Simulation summary

We ran HSE on MgPbS2 [No. 12] and found that its a is 17.40 angstrom, its length of lattice vector b is 3.881 angstrom, its unit-cell edge length c is 8.012 angstrom, its D_calc is 5.570 g/cm^3, its average nearest-neighbor distance is 2.675 angstrom and its conventional-cell β is 102.2 degrees.

We ran r²SCAN on Au2CuMg3Y3 [No. 157] and found that its a is 7.598 angstrom and its unit-cell edge length c is 3.997 angstrom.

We ran r²SCAN on baryte (barium sulfate) and found that its a is 8.905 angstrom, its length of lattice vector b is 5.453 angstrom and its unit-cell edge length c is 7.177 angstrom. Experimentally, it has a = 8.881 Å (synchrotron powder XRD, on the paper's own axes).

When Fe3Ni [No. 166] is calculated with r²SCAN, the a is 8.041 angstrom and the unit-cell edge length c is 2.467 angstrom.

We ran r²SCAN on NbZr2 [No. 129] and found that its a is 3.346 angstrom and its unit-cell edge length c is 11.55 angstrom.

When a Ge_C center (site 3 of 3) in silver carbonate (Ag2CO3) [No. 174] (1 in 6) is calculated with r²SCAN, the a is 9.249 angstrom, the unit-cell edge length c is 3.214 angstrom, the average bond length at the dopant site (3 nearest neighbors) is 1.698 angstrom and the atomic volume change ΔΩ/Ω0 is 2.260 %.

We ran rVV10 on VSnPtS6 [Cm] and found that its a is 12.63 angstrom, its length of lattice vector b is 3.575 angstrom, its unit-cell edge length c is 8.282 angstrom, its D_calc is 5.034 g/cm^3, its average nearest-neighbor distance is 2.439 angstrom and its conventional-cell β is 100.6 degrees.

We ran r²SCAN on N7NbTi5Zr [No. 8] and found that its a is 10.12 angstrom, its length of lattice vector b is 3.054 angstrom and its unit-cell edge length c is 9.156 angstrom.

We ran r²SCAN+D3(BJ) on S2Se2VW [No. 1] and found that its a is 3.235 angstrom, its length of lattice vector b is 5.617 angstrom and its unit-cell edge length c is 12.79 angstrom.

We ran r²SCAN on Al3CuRh4 [No. 47] and found that its a is 2.970 angstrom, its length of lattice vector b is 4.191 angstrom and its unit-cell edge length c is 8.386 angstrom.

When a (010) film of Ca2Ga3Al (about 9 Å thick (on the ordered crystal's own axes)) is calculated with GGA-PBEsol, the a is 7.286 angstrom, the length of lattice vector b is 10.48 angstrom, the average nearest-neighbor distance is 2.791 angstrom and the vertical distance between the top and bottom atoms is 7.019 angstrom.

We ran r²SCAN on an Au_Co center in Al4CoNi3 [No. 123] (1 in 8) and found that its a is 5.726 angstrom, its unit-cell edge length c is 2.892 angstrom, its average bond length at the dopant site (8 nearest neighbors) is 2.585 angstrom and its atomic volume change ΔΩ/Ω0 is 1.251 %.

When La2MgO6Sn [No. 148] is calculated with r²SCAN, the a is 5.707 angstrom and the unit-cell edge length c is 13.70 angstrom.

We ran r²SCAN on La2Cu2P3 [P-1] and found that its a is 4.098 angstrom, its length of lattice vector b is 7.917 angstrom and its unit-cell edge length c is 9.350 angstrom.

We ran r²SCAN on a nanosheet of Hf2Se2Te4Ti and found that its a is 3.852 angstrom, its length of lattice vector b is 20.06 angstrom and its vertical distance between the top and bottom atoms is 3.620 angstrom.

We ran HSE on delta′-SrSiO3 [P21/c] and found that its a is 7.478 angstrom, its length of lattice vector b is 6.110 angstrom, its unit-cell edge length c is 13.47 angstrom and its conventional-cell β is 116.7 degrees. Experiment gives SrSiO3 (P21/c) a = 7.452, b = 6.066, c = 13.479 Å (X-ray diffraction, on the paper's own axes).

When Co3Hf2Sc2 [No. 166] is calculated with r²SCAN, the a is 4.398 angstrom, the unit-cell edge length c is 21.10 angstrom, the D_calc is 8.788 g/cm^3, the average nearest-neighbor distance is 2.635 angstrom and the closest atom–atom distance is 2.608 angstrom.

We ran GGA-PBEsol on CoPdNi2 [I-4m2] and found that its a is 3.575 angstrom, its unit-cell edge length c is 7.227 angstrom, its D_calc is 10.17 g/cm^3, its average nearest-neighbor distance is 2.528 angstrom and its closest atom–atom distance is 2.528 angstrom.

We ran r²SCAN on AlCoGe [No. 129] and found that its a is 3.986 angstrom, its unit-cell edge length c is 5.497 angstrom, its D_calc is 6.029 g/cm^3, its average nearest-neighbor distance is 2.406 angstrom and its average distance from Al to its 4 nearest neighbors is 2.471 angstrom.

When Au2InZr3 [No. 123] is calculated with r²SCAN, the a is 3.128 angstrom and the unit-cell edge length c is 12.45 angstrom.

When a Li_Pt center in L12 FePt3 (1 in 24) is calculated with GGA-PBEsol (remark: not the ground state), the a is 3.848 angstrom, the average bond length at the dopant site (12 nearest neighbors) is 2.690 angstrom and the atomic volume change ΔΩ/Ω0 is -0.768 %.

When PbGe3 [P-4m2] is calculated with GGA-PBEsol, the a is 4.220 angstrom and the unit-cell edge length c is 6.056 angstrom.

We ran r²SCAN on a Ge_C center in C4N4PtZn [No. 132] (1 in 16) and found that its a is 5.388 angstrom, its unit-cell edge length c is 13.62 angstrom, its mean separation between the doped site and its nearest neighbour (NN) is 1.628 angstrom and its atomic volume change ΔΩ/Ω0 is 2.497 %.

We ran r²SCAN on a Ba_Ta center in ferroelectric lithium tantalate (1 in 8) and found that its a is 5.212 angstrom, its unit-cell edge length c is 14.04 angstrom, its average bond length at the dopant site (6 nearest neighbors) is 2.463 angstrom and its atomic volume change ΔΩ/Ω0 is 4.583 %.